First-principles data

AsB₃N₂ (space group I4̄m2) was studied in HSE, where its calculated direct band gap equals 2.003 eV.
Within HSE, H₆PdPt (space group R3̄) is found to have a lowest Γ-point phonon frequency excluding acoustic modes (imaginary reported as negative) of 148.7 cm⁻¹.
K2PtCl6-type Cl₆Rb₂Ti was studied in r²SCAN (remark: without LO-TO splitting), where its highest Γ-point phonon frequency equals 329 cm⁻¹.
Within optB88-vdW, Ba₂GaPt₃ (space group Pmm2) is found to have a calculated Eg of 0.00 eV.
FeV (space group Pm-3m) (-1% biaxial strain in the (001) plane) was studied in HLE17 (remark: doubtful), where its electronic DOS in a window of about ±0.2 eV centered on the Fermi energy equals 1.101 states/eV per atom, its Fermi velocity averaged over the Fermi surface equals 3.896 10⁵ m/s and its highest spin magnetic moment among all atomic sites equals 2.502 μB. Experimentally, unstrained FeV (Pm-3m) has an ordered moment of 0.91 μB (for Fe, ordered alloy, average Fe moment).
BIn₃N₄ (space group P4̄3m) was studied in HSE (remark: without LO-TO splitting), where its highest Γ-point phonon frequency equals 704 cm⁻¹.
Within r²SCAN, AuBiTe₂ (space group R3̄m) (cell parameters taken from InBiTe₂) is found to have a mean nearest-neighbour distance of 3.195 Å and an average nearest-neighbor distance at the 6-coordinate Au site of 3.157 Å.
Within LDA, Nb4Mo3Ni (space group Pmmm) (remark: doubtful: it includes the strain energy of another functional's geometry) is found to have a heat of formation of -0.08 eV per atom.
AuKNa₂O₂ (space group Pnnm) was studied in WC, where its average volume per atom equals 17.9 Å³/atom. In experiments on it, the volume is 18.71 Å³/atom (diffraction).
CdZnPb2As4 (space group I-4) (on the lattice of CdZnPb2Sb4) was studied in r²SCAN, where its lowest Γ-point phonon frequency excluding acoustic modes (imaginary reported as negative) equals 51.02 cm⁻¹.
Cl₄Cu₂Zn (space group I4̄2m) was studied in MACE-MPA-0+D3(BJ) (machine-learned potential), where its bulk modulus B0 equals 27 GPa.
Within SCAN, Cu₂NbRu (space group P4/mmm) (cell parameters taken from NbRuIr₂) is found to have an electronic DOS in a window of about ±0.2 eV centered on the Fermi energy of 0.626 states/eV per atom and a Fermi velocity averaged over the Fermi surface of 3.713 10⁵ m/s.